Computed values

1. GaIn₂ScO₆ (#146), neutral In monovacancy (V_In) (site 2 of 2), supercell of 40 atoms: PBEsol mean outward shift of the defect site's first shell of neighbours 0.170 Å, largest shift of a host atom 0.284 Å
2. BiTl₂SbSe₄ (#12): PET-OMat-S (machine-learned potential) bulk modulus 35 GPa
3. Zn₃Hg₂S₂Se₃ (#8), neutral Se monovacancy (V_Se) (next to 1 Hg and 3 Zn), relative to the pure elements, supercell of 30 atoms: MACE-MPA-0 (machine-learned potential) formation energy 2.26 eV
4. MoSnSe₄ (#187), substitutional Sb on the Sn site (Sb_Sn), 1-in-4 replacement: LDA (remark: doubtful: it includes the strain energy of another functional's geometry) substitution energy 0.32 eV
5. (110) Ti₂GeSi₃ surface (#20), 17.9 Å slab: PBEsol density of states within about 0.2 eV of the Fermi level 0.491 states/eV per atom
6. ZnPtZr₂ (#99): PBE density of states within about 0.2 eV of the Fermi level 0.596 states/eV per atom
7. (110) rutile-type SiO₂ surface, 6.0 Å slab: PBE calculated band gap 4.06 eV; vs lab value: bulk SiO2 (P42/mnm): optical gap 8.75 eV (single crystal, 290 K, optical absorption threshold)
8. (001) MgCaSi surface (#62), 8.2 Å slab: HSE06 ionization energy 2.76 eV
9. Hg₃CdTe₄ (#215), substitutional As on the Te site (As_Te), 12.5% As-doped: r2SCAN+rVV10 (remark: doubtful) net spin moment of the cell 0.333 μB, largest spin moment on one atom 0.032 μB
10. (100) InNiAg surface (#107), 7.9 Å slab: LDA work function 4.25 eV
11. (110) AlScN₂ surface (#123), 8.6 Å slab: MACE-MPA-0+D3(BJ) (machine-learned potential) surface energy 1.54 J/m2
12. Ge₄SSeTe₂ (#6), 2D sheet, 1-layer slab: rev-vdW-DF2 (remark: doubtful) cleavage energy 0.45 J/m2
13. NbZrCN (#123), substitutional vanadium on the Zr site, 12.5% V-doped: PBE lattice constant a 3.209 Å, lattice constant c 4.493 Å, mean distance from the doped site to its 6 nearest neighbours 2.194 Å, change in volume per atom -1.919 %
14. SnNbS₄, 2D sheet: PBE work function 5.63 eV
15. Al₂InBP₄ (#6): PBE+D3(BJ) calculated band gap 0.65 eV
16. Bi3SbTe6, sheet: CHGNet 0.3.0 (machine-learned potential) energy of mixing from Sb2Te3 and Bi2Te3 as such sheets -11.12 meV/atom